[DFT-PBE] B2 IrAl (Pm-3m), pressurized to 5 GPa: V/N = 13.4 Å^3/atom
[PET-OMat-S (machine-learned potential)] Ba2GaSbS6 (Fm-3m): V/N = 24.9 Å^3/atom
[PW91] MoTaS4, sheet: electronic density of states near the Fermi level (within about 0.2 eV) = 0.443 states/eV per atom
[DFT-PBE] Co2InSb (P21), at 4 GPa: V/N = 15.4 Å^3/atom
[DFT-PBEsol] monoclinic HfZrSi4N8 (Pm): calculated VBM–CBM gap = 2.22 eV
[DFT-PBEsol] BaSrTi2O6 (Cm), -0.5% uniaxial strain along [100]: maximum first-shell Sr–neighbour separation r_max = 2.862 angstrom
[EAM (force field)] trigonal TiCoAl2 (P3m1) (remark: doubtful: it relaxed to a cell whose proportions differ from the given one's by over 8%): wavenumber of the lowest-lying optical phonon at the Brillouin zone centre (negative if imaginary) = 80.47 1/cm
[HSE06@PBE] monoclinic Na2H2OS (Pm): calculated minimum direct band gap = 4.696 eV
[DFT-PBE] cubic W6PtAl (Pm-3), ε_biax = +0.5% in the (001) plane: V/N = 15.9 Å^3/atom
[MACE-MPA-0 (machine-learned potential)] Ba2HfNbO6 (P4/mmm), +6.75% shear strain between [001] and [110]: strain energy per atom = 14.52 meV atom⁻¹, shearing stress (τ) = 4.837 GPa
[DFT (LDA)] monoclinic CuSnZn2O4 (C2/m) (remark: doubtful: it includes the strain energy of another functional's geometry): formation energy from the elements = -1.23 eV atom⁻¹
[DFT-PBE] ZrTiO4 (C2/m), -1% biaxial strain in the (001) plane: calculated VBM–CBM gap = 2.68 eV; vs expt.: unstrained ZrTiO4 (alloy, Pbcn): band gap 3.65 eV (diffuse reflectance at room temperature)
[GFN1-xTB (tight binding)] trigonal ZrSi5C6 (P31m) (remark: doubtful): average electron effective mass = 4.84 m_e
[PET-OMAD-S (machine-learned potential)] trigonal Ba2SrSi6 (P-3m1), ε_biax = -1.5% in the (10-10) plane: strain energy per atom = 2.519 meV atom⁻¹, ⟨σ∥⟩ (tension positive) = -1.141 GPa
[LAK] beta′-AgZn (Pm-3m), ε_biax = -0.75% in the (001) plane: V/N = 16.7 Å^3/atom; vs expt.: unstrained AgZn (Pm-3m): volume 15.72 Å³/atom (diffraction)
[DFT-PBEsol] trigonal Hf2MoN3 (P-3m1): density ρ = 12.63 g/cm^3, mean NN distance = 2.201 angstrom, a = 3.159 angstrom, unit-cell parameter c = 7.528 angstrom, avg. NN distance at the Hf site (6 neighbors) = 2.221 angstrom